Calculated properties

ferrous orthosilicate olivine
functional: r2SCANh
isotropic shear modulus: 49.5 GPa
isotropic Young's modulus: 133 GPa
polycrystalline Poisson's ratio ν: 0.346
elastic stiffness c11: 175 GPa
elastic stiffness c12: 102 GPa
elastic stiffness c13: 102 GPa
measured: shear modulus 50.7 GPa (fayalite (olivine), single crystal, 298 K, isotropic average from single-crystal moduli, resonance), Young's modulus 141 GPa (296 K, from the bulk modulus and Poisson's ratio measured by Chung), Poisson's ratio 0.336 (300 K, isotropic aggregate average, from elastic constants)

Fe2MnSi [Fm-3m]
functional: HSE
spin moment at the Fe site: 2.64 μB
spin moment at the Mn site: 3.78 μB
measured: ordered moment 2.3 μB (L2_1 full Heusler, for Mn, neutron diffraction)

RbAuCl4 (rubidium tetrachloroaurate) [#15]
functional: r2SCAN+D3
mean atomic volume: 28.5 Å³/atom
measured: volume 29.33 Å³/atom (diffraction)

GdRh [Pm-3m]
functional: GGA-PBEsol
heat of formation: -0.74 eV per atom
measured: formation enthalpy -140 kJ/mol (give or take 0.022, by direct synthesis calorimetry)

Fe2(SeO3)3 [P63/m]
functional: HSE06+D3
remark: D3 may have made this false; in its own antiferromagnetic order
net magnetization: 0.00 μB/atom

PbFe12O19 [P63/mmc]
functional: PBE+U
heat of formation: -1.62 eV per atom

CaCuP2O7 [P21/c]
functional: BLYP
lattice parameter a: 5.359 Å
lattice constant b: 8.231 Å
c lattice constant: 13.623 Å
unit cell parameter beta: 110.61 deg

Li2In2GeS6 [#9], at the r2SCAN geometry
functional: HISS
computed band gap: 3.57 eV
measured: optical gap 3.45 eV (at an unstated temperature)

Ca5(PO4)3F (calcium fluoride phosphate) [#176]
functional: GGA-PBEsol
lattice parameter a: 9.343 Å
c lattice constant: 6.844 Å
measured: a = 9.39, c = 6.89 Å (apatite)

Ag2WO4 (silver tungsten oxide) [#34]
functional: GGA-PBE
heat of formation: -1.25 eV per atom
measured: Ag2WO4 (phase not stated): formation enthalpy -221.2 kcal/mol, or -1.37 eV/atom (298 K)

C14 TiCr2 [P63/mmc]
functional: optB86b-vdW
isotropic shear modulus: 71.0 GPa
isotropic Young's modulus: 191 GPa
polycrystalline Poisson's ratio ν: 0.347
elastic stiffness c11: 325 GPa
elastic stiffness c12: 149 GPa
elastic stiffness c13: 155 GPa

L12 Cu3Au [#221]
functional: B3LYP
lattice parameter a: 3.843 Å
measured: a = 3.745 Å

CaTaO2N (calcium tantalum oxynitride) [#26]
functional: vdW-DF2
mean atomic volume: 13.1 Å³/atom

zinc-blende BP [F-43m], on the r2SCAN structure
functional: RPA
cohesive energy: 4.98 eV per atom
measured: cohesive energy 5.2 eV per atom (zincblende)

YbTe (ytterbium monotelluride) [#225]
functional: r²SCAN
isotropic shear modulus: 31.2 GPa
isotropic Young's modulus: 75.0 GPa
polycrystalline Poisson's ratio ν: 0.203
elastic stiffness c11: 110 GPa
elastic stiffness c12: 7.9 GPa
elastic stiffness c13: 7.9 GPa

Ni2Mo3O8 [P63mc]
functional: GGA-PBEsol
mean atomic volume: 10.6 Å³/atom